Q: What does r²SCAN give for Zr$_2$P$_2$S (space group P6$_3$/mmc)?
A: The N(E$_F$) is 0.044 states/eV per atom.

Task: estimate the GGA-PBE result for Ni (space group Fm-3m).
Answer: N(E$_F$) 1.690 states/eV per atom, Fermi velocity averaged over the Fermi surface 2.962 10⁵ m/s, spin polarization near the Fermi level -79.21 % and max. atomic spin moment m$_s$ 0.673 μ_B
When it is measured, the ordered moment is 0.6 μB (for Ni, reduced to saturation at 0 K).